Ba₂CuGa₇ (Cmm2)
functional: vdW-DF3-opt2
remark: doubtful
electronic DOS in a window of about ±0.4 eV centered on the Fermi energy: 0.359 states/eV per atom

SrSiO₃ (Pm-3m), Mn dopant on a Si site, 1 of 8 replaced
functional: HSE06
computed largest energy gap near the Fermi level: 2.710 eV
computed HOMO-LUMO energy gap ΔEHL: 2.710 eV
total magnetization of the cell: 3 μ_B
largest atomic spin magnetic moment: 2.624 μ_B

L12 FePd3 (Pm-3m)
functional: HSE12s
electronic DOS in a window of about ±0.4 eV centered on the Fermi energy: 0.380 states/eV per atom
spin polarization near the Fermi level: -31.13 %
largest atomic spin magnetic moment: 3.996 μ_B
lab value: ordered moment 2.73 μB (ordered AuCu3 type, for Fe)

PdNi2Au3Sn6 (P-3m1), (10-10) surface, 3.6 Å film
functional: HSE06
computed band gap: 0.00 eV

Cd₄HgSeTe₄ (Imm2)
functional: PBEsol
Hill-averaged shear modulus GH: 14.16 GPa
Hill-averaged Young's modulus: 38.28 GPa
Hill-averaged Poisson ratio: 0.351
polycrystalline longitudinal sound velocity: 3.146 km/s
transverse elastic wave velocity in the polycrystal: 1.507 km/s
ΘD (elastic): 157.3 K

Ti₆CuTe₂ (P-62m)
functional: PBEsol
bulk modulus: 128 GPa

bcc Fe, (110)-oriented surface, 11.8 Å thick
functional: HSE06
remark: doubtful: it includes the strain energy of another functional's geometry
γ_surf: 2.19 J m-2
lab value: Fe (Im-3m): mean surface energy 1.95 J/m² (in ultra high vacuum or helium)

Au₃Cu (P6₃/mmc), (10-10)-oriented surface, 9.7 Å thick
functional: PBEsol
γ_surf: 1.12 J m-2

Pd₃Cu, thin (0001)-oriented layer, roughly 9 Å in thickness, outermost Cu sites occupied by Zn
functional: r2SCAN
work function φ: 4.97 eV

YInO₃ (P6₃cm), Hf dopant on an Y site (site 2 of 2), 1 of 6 replaced
functional: r2SCAN
length of lattice vector a: 6.237 Å
c-axis lattice parameter: 12.35 Å
mean dopant–neighbour distance over the 7 closest atoms: 2.196 Å
change in cell volume per atom: -0.974 %

Ba₂LaRuO₆ (P-1), P dopant on a Ru site, 1 of 4 replaced
functional: HSE06
remark: not the ground state
computed largest energy gap near the Fermi level: 2.303 eV
computed HOMO-LUMO energy gap ΔEHL: 2.303 eV
total magnetization of the cell: 9 μ_B
largest atomic spin magnetic moment: 1.870 μ_B

Pb₅CdSe₃Te₃ (P3m1), neutral Te vacancy (site 1 of 3), 36-atom supercell
functional: AM05
remark: doubtful
computed largest energy gap near the Fermi level: 0.300 eV

Na₃AlF₆ (P2₁/c), Ga dopant on an Al site, 1 of 4 replaced
functional: PBEsol
computed largest energy gap near the Fermi level: 6.512 eV
computed HOMO-LUMO energy gap ΔEHL: 6.512 eV

Pt₂NiGa (P4/mmm), Al dopant on a Ga site, 1 of 8 replaced
functional: PBEsol
electronic DOS in a window of about ±0.4 eV centered on the Fermi energy: 0.795 states/eV per atom
spin polarization near the Fermi level: -12.51 %
largest atomic spin magnetic moment: 0.323 μ_B

SrCu12 (C2/m), neutral Sr interstitial, 26-atom cell, Cu-rich
functional: PBEsol
remark: doubtful
formation energy E_f: 4.01 eV

Ti₂MoAl₃ (Cmmm), (100)-oriented surface, 4.1 Å thick
functional: r2SCAN
average nearest-neighbor distance: 2.618 Å
distance between the top and bottom atomic planes of the slab: 2.281 Å
shortest interatomic distance: 2.551 Å